Sr2AgBiO6 in P21/c / r²SCAN / calculated Eg 1.51 eV
Cs₂CaBr₄ (cesium calcium bromide) in I4/mmm / HSE / calculated Eg 5.61 eV
TeSe in P2₁2₁2₁ / HSE / calculated Eg 1.27 eV; vs measured: Se0.5Te0.5 (alloy, P3121): optical gap 0.75 eV (approximate, nominal composition, optical absorption)
Rb₃K₄AgF₈ (rubidium potassium silver fluoride) in C2/m / HSE / calculated Eg 5.27 eV
La2AgAuGe2 in P-6m2 / HSE / calculated Eg 0.00 eV
Sc2TeS2 in Immm / GW (G0W0@r²SCAN) / calculated Eg 1.99 eV
Li₃VSiO₄(CO₃) in P2₁/m / HSE / calculated Eg 3.42 eV
Tl2VF6 in Immm / HSE / calculated Eg 3.03 eV
Sr₂MnTaO₆ (strontium manganese tantalum oxide) in C2/m / HSE / calculated Eg 2.49 eV
NaLiZn2F6 in C2/c / HSE / calculated Eg 6.69 eV
LaCuAuSn₂ intermetallic in P4/nmm / r²SCAN / calculated Eg 0.00 eV
YbCu2Mo3O12 in P21/m / r²SCAN+U / calculated Eg 0.00 eV
V₇(PO₄)₆ in P1̄ / r²SCAN+U / calculated Eg 0.29 eV
Li4CrF6 in P21/c / HSE / calculated Eg 4.55 eV
Ca₄Ru₂O₉ (calcium ruthenium oxide) in P2₁/c / HSE / calculated Eg 2.56 eV
Ac₃ZnFe₂O₉ (actinium zinc iron oxide) in P3̄m1 / r²SCAN+U / calculated Eg 0.00 eV
CrPSe₃ in P2₁/m / HSE / calculated Eg 0.92 eV
NiAgAu₄ intermetallic in P4/mmm / r²SCAN / calculated Eg 0.00 eV
NaSr₂CrF₈ (sodium strontium chromium fluoride) in P2₁/c / HSE / calculated Eg 5.95 eV
MgTiNi2Sb2 in I-42d / HSE / calculated Eg 0.54 eV; vs measured: MgTiNi2Sb2 (alloy, F-43m): band gap 0.22 eV (thermal activation of electrical conductivity)
TaCoIrCu intermetallic in F4̄3m / r²SCAN / calculated Eg 0.00 eV
CsNpSF₂ in Cmcm / HSE / calculated Eg 0.00 eV
Li4Pt3O8 in R-3m / HSE / calculated Eg 3.16 eV
perovskite Mn₂CrSbO₆ / HSE / calculated Eg 3.54 eV
C₅H₆O₇U in P2₁ / HSE / calculated Eg 4.52 eV
KNaZnP2O7 in P21/c / HSE / calculated Eg 6.26 eV
Sc₂RhGe₂ (scandium rhodium germanide) in C2/m / r²SCAN / calculated Eg 0.00 eV
FeTaSe₃ (iron tantalum selenide) in P2₁/m / HSE / calculated Eg 0.00 eV
LaMgInGe2 in P3m1 / HSE / calculated Eg 0.00 eV
Ba₂GaTiSe₅ (barium gallium titanium selenide) in Cmc2₁ / HSE / calculated Eg 1.77 eV
MgZnAl₄ intermetallic in Pmmm / r²SCAN / calculated Eg 0.00 eV
NaHgAuSe2 in Pccm / HSE / calculated Eg 2.04 eV